{"formula": "tetragonal BaNi2GeSn", "sg": "I4mm", "case": "+1% uniaxial deformation along [110]", "xc": "AM05", "calculated band gap [eV]": 0.00}
{"formula": "monoclinic AlInO3", "sg": "C2/m", "xc": "HSE06@PBE", "calculated smallest direct gap [eV]": 4.398}
{"formula": "hexagonal BN", "xc": "GFN1-xTB (tight binding)", "shear modulus (Hill average) [GPa]": 79.69, "Young's modulus (Hill average) [GPa]": 197.6, "elastic constant C11 [GPa]": 843.7, "elastic constant C12 [GPa]": 240.0, "elastic constant C13 [GPa]": 1.29, "elastic constant C33 [GPa]": 10.65, "lab value": "Young's modulus 33.8 GPa (hexagonal, ceramic, 298 K, hot-pressed, perpendicular to pressing direction), C11 811 GPa (hexagonal layered, inelastic x-ray scattering), C12 150 GPa (hexagonal, pyrolytic), C33 27 GPa (hexagonal layered, inelastic x-ray scattering); BN (zincblende, F-43m): shear modulus 410 GPa (ceramic, resonance ultrasound spectroscopy with micromechanics correction)"}
{"formula": "cubic GdNaCs2Cl6", "sg": "Fm-3m", "xc": "PBE+U", "magnetic moment [μB/atom]": 0.70}
{"formula": "orthorhombic ordered InSbP0.5As1.5", "sg": "Pmm2", "case": "+3.38% shear, axes [010] and [001]", "xc": "DFT (PBEsol)", "calculated band gap [eV]": 0.00}
{"formula": "trigonal ordered W0.5Mo0.5S1.5Se0.5", "sg": "P3m1", "xc": "MACE-MPA-0+D3(BJ) (machine-learned potential)", "volume [Å³/atom]": 18.4}
{"formula": "monoclinic ordered CoNiGe0.5Si1.5", "sg": "Pm", "case": "ε_biax = +1.6% in the (001) plane", "xc": "PET-OMat-S (machine-learned potential)", "energy relative to the unstrained cell [meV/atom]": 5.048, "mean in-plane stress, positive in tension [GPa]": 4.056}
{"formula": "HfZr2TiO8", "sg": "Cmmm", "xc": "DFT (PBE)", "lowest optical phonon at the zone centre (negative if imaginary) [cm⁻¹]": 50.39, "mean electronic relative permittivity": 5.593, "long-wavelength refractive index (mean over directions)": 2.365}
{"formula": "monoclinic NbGaO4", "sg": "P21/c", "xc": "DFT (PBE)", "remark": "doubtful: it includes the strain energy of another functional's geometry", "formation energy [eV/atom]": -2.15}
{"formula": "cubic PbCd3S4", "sg": "Pm-3m", "xc": "DFT (PBEsol)", "bulk modulus [GPa]": 75}
{"formula": "triclinic TiMn2Ca3O8", "sg": "P1", "xc": "DFT (r2SCAN)", "calculated gap between filled and empty bands at the mesh's k-points, which can be wider than the band gap (0 if under 0.1 eV) [eV]": 0.14}
{"formula": "orthorhombic Al2ScYN4", "sg": "Pmm2", "case": "ε_biax = -3% in the (001) plane", "xc": "PW91", "hole mass (harmonic mean over directions) [m_e]": 0.438}
{"formula": "trigonal Sc2Ge2S5", "sg": "P-3m1", "xc": "GW (G0W0@PBE)", "calculated band gap [eV]": 1.26}
{"formula": "tetragonal ordered Mg0.8Cd0.2O", "sg": "I4/m", "xc": "MACE-MPA-0 (machine-learned potential)", "volume [Å³/atom]": 10.5}
{"formula": "tetragonal CuBaTeF", "sg": "P4/nmm", "xc": "PBE0", "calculated smallest direct gap [eV]": 2.508, "lab value": "band gap 2.3 eV (298 K, bulk sample)"}
{"formula": "trigonal TaSi4C3Ge2", "sg": "P3m1", "case": "under 1 GPa", "xc": "rVV10", "volume [Å³/atom]": 14.6}